Simulation summary

DFT-PBEsol predicts that BeHg3TeS3 (space group R3m) has a volume per atom of 24.1 A^3/atom. PET-MAD-S 1.6 (machine-learned potential) gives Ti3ZnN (space group R-3m) a volume per atom of 13.6 A^3/atom. DFT-r2SCAN gives the magnesium cadmium hafnium nitride Mg2CdHf3N6 (space group P31m, #157) a volume per atom of 12.8 A^3/atom. DFT-HSE06 gives the cadmium manganese oxide Cd2Mn3O8 (space group C2/m, #12) (remark: not the ground state) a volume per atom of 11.2 A^3/atom. Experiment gives Cd2Mn3O8 (C2/m) a volume of 11.22 Å³/atom (diffraction). rVV10 predicts that WHfTe2S2 (space group Cm) has a volume per atom of 24.3 A^3/atom. DFT-HSE06 predicts that LaAsTe (space group Pnma, #62) has a volume per atom of 28.3 A^3/atom. Experiment gives LaAsTe (Pnma) a volume of 28.05 Å³/atom (153 K, diffraction). DFT-PBEsol predicts that FeIr5In4 (space group P4/mmm) has a volume per atom of 15.9 A^3/atom. r²SCAN+D3(BJ) predicts that TeBiCl (space group Cmc2_1, #36) has a volume per atom of 33.1 A^3/atom.